Computed values

crystal & space group & system & method & remark & volume [A^3/atom] & expt. \\
\hline
ZnCdTe2 & P-4m2 & - & PBE+D2 & - & 31.2 & - \\
Mn2SeTe & P3m1 & - & PBE & not the ground state & 29.1 & - \\
Li2ClF & P4/mmm & - & PET-OMAD-S (machine-learned potential) & - & 12.7 & - \\
Ti & Im-3m & at 2 GPa & r2SCAN & - & 16.9 & Ti (Im-3m) at ambient pressure: volume 17.68 Å³/atom (298 K, diffraction) \\
Sr2GaSbO6 & Fm-3m & - & RPBE & - & 13.3 & - \\
niobium phosphide (NbP) & I41md & under uniaxial strain of -0.8% in the [110] direction & PBEsol & - & 15.5 & - \\
NiCoAl5 & R3m & - & PET-OMat-S (machine-learned potential) & - & 14.1 & - \\
Li4Mg & C2/m & -3% biaxial strain parallel to (001) & MACE-MPA-0 (machine-learned potential) & - & 19.5 & - \\